Computed values

Crystal & Space group & measured & Functional & Result \\
\hline
CuFe$_5$O$_8$ & R$\bar{3}$m & Cu0.5Fe2.5O4 (alloy, Fd-3m): saturation moment per atom = 0.7 μB (saturation magnetization at 10 K) & r2SCAN+U & highest magnetic moment on any atom 3.91 Bohr magnetons; J$_s$ 0.39 T; spin polarization ratio at the Fermi energy (absolute value) 100 %; lowest energy among non-FM spin configurations, referenced to FM -202 meV per magnetic atom \\
CaLaCdPb & F-43m & - & r²SCAN & ΔE$_f$ -0.57 eV/atom \\
CsTmS$_2$ & R$\bar{3}$m & - & r2SCAN+rVV10 & average volume per atom 27.7 A^3/atom \\
ThRhC & P4$_2$/mmc & - & r²SCAN & average volume per atom 18.1 A^3/atom \\